Calculated properties

According to DFT-PBE, BiSbSeTe2 (space group P21/m) (remark: doubtful: the gap is so narrow that the bands may be crossed or inverted) has a calculated electronic band gap of 0.1 eV.

At the DFT (LDA) level, a sheet of rhombohedral CrCl3 (space group R-3) (1 layer) shows a calculated electronic band gap of 1.6 eV. When CrCl3 (2D monolayer of edge-sharing CrCl6 octahedra, R-3) is measured, the band gap is 2.68 eV (monolayer, film, 4.3 K, scanning tunnelling spectroscopy).